Computed values

[PET-OMat-S+D3(BJ) (machine-learned potential)] MoSSe (space group P-6m2, #187), Se_S (q = 0), pure-element reservoirs, 24-atom supercell: formation enthalpy = 0.5 eV
[DFT-PBEsol] B2AsSb (space group R3m, #160), (11-20) face, film 7.1 angstroms in thickness: calculated bandgap = 0.3 eV
[EAM (force field)] Pt3Ag2 (space group C2/m): lowest zone-center optical phonon frequency (negative if imaginary) = 98.71 cm-1
[DFT-PBEsol] TaNb3N4 (space group C2, #5): S-wave velocity of the polycrystalline material = 5.038 km s⁻¹, elastic Debye temperature θD = 752.8 K
[SCAN] NiAs-type AlAs, (11-20) face, film 9.4 angstroms in thickness: density of states within about 0.4 eV of the Fermi energy = 0.217 states/eV per atom
[revTPSS] FePdSi4 (space group R-3m, #166), Ag_Pd, 1 in every 4 substituted (remark: doubtful: it includes the strain energy of another functional's geometry): ΔE_sub = 2.0 eV
[HSE06@PBE] h-MgO (space group P63/mmc, #194), (11-20) face, film 5.3 angstroms in thickness: calculated lowest direct band-gap energy E_dir = 4.491 eV; vs measured: bulk MgO (Fm-3m): band gap = 7.8 eV
[DFT-PBE] GaAlSb2 (space group R3m, #160), (11-20) face, film 8.6 angstroms in thickness: E_vac − E_CBM = 4.0 eV
[DFT-PBE] Cd3ZnS2Se2 (space group Cm, #8), (010) face, film 10.4 angstroms in thickness: surface energy σ = 0.3 J/m²
[DFT-PBEsol] MnCoNi6 (space group P4/mmm, #123): density of states within about 0.4 eV of the Fermi energy = 1.210 states/eV per atom, near-EF spin polarization = -43.89 %, maximum local spin moment = 3.232 μ_B
[DFT (LDA)] Ge3Si2C (space group P3m1, #156), O_i (q = 0), calculated in a cell of 24 atoms: density of states within about 0.4 eV of the Fermi energy = 0.104 states/eV per atom
[PBE+D3(BJ)] HfSTe (space group P3m1), sheet, 3 layers: average nearest-neighbor distance ⟨dNN⟩ = 2.652 Å, thickness t measured between outermost atomic centres = 15.75 Å, average interlayer spacing = 6.255 Å
[MACE-MPA-0 (machine-learned potential)] BaSrTi2O6 (space group R3m), Cl substituting for O (6-fold site), 1 in 18: ΔE_sub = 2.6 eV
[DFT-PBEsol] TiAl3 (space group C2/m), neutral Al vacancy (next to 12 Al), 24-atom cell, Ti-rich: formation enthalpy = 0.7 eV
[r²SCAN+SOC] A15 Nb3Ga, V_Ga (q = 0), 32-site supercell, μ_Nb at the Nb-rich limit (remark: doubtful: it includes the strain energy of another functional's geometry): formation enthalpy = 3.1 eV
[SevenNet-0 (machine-learned potential)] InAl2P2As (space group P3m1, #156): formation enthalpy = -0.4 eV atom⁻¹
[HSE06@PBE] InGaAlAs3 (space group P3m1, #156), (11-20) face, film 6.2 angstroms in thickness: E_vac − E_CBM = 4.6 eV
[HSEsol] Cd2Hg3Se2Te3 (space group Cm, #8), (010) face, film 9.2 angstroms in thickness: calculated bandgap = 1.5 eV
[DFT-PBEsol] Cd4Te3Se (space group P-43m), P substituting for Se, 1 in 4: lattice parameter a = 6.368 Å, ⟨dNN⟩ (dopant site, 4-fold coordination) = 2.494 Å, ΔV_atom/V_atom = -1.095 %
[DFT-r2SCAN] orthorhombic CrB (remark: doubtful: it includes the strain energy of another functional's geometry): formation enthalpy = -0.4 eV atom⁻¹; vs measured: formation enthalpy = -75.3 kJ/mol (298.15 K)
[DFT-PBEsol] Ag2PdH2 (space group I4/mmm, #139): density of states within about 0.4 eV of the Fermi energy = 0.179 states/eV per atom
[SevenNet-0 (machine-learned potential)] InGaPAs (space group Pmn21, #31): Hill shear modulus = 23.74 GPa, VRH-averaged elastic modulus E = 62.47 GPa
[SevenNet-0 (machine-learned potential)] HgZnS2 (space group P3m1): Hill shear modulus = 18.48 GPa, VRH-averaged elastic modulus E = 49.68 GPa, elastic constant C11 = 76.36 GPa, elastic constant C12 = 43.88 GPa, elastic constant C13 = 35.24 GPa, elastic constant C33 = 98.37 GPa
[revPBE] TiGe2O6 (space group C2, #5), (001) face, film 5.8 angstroms in thickness: VBM depth below vacuum = 7.1 eV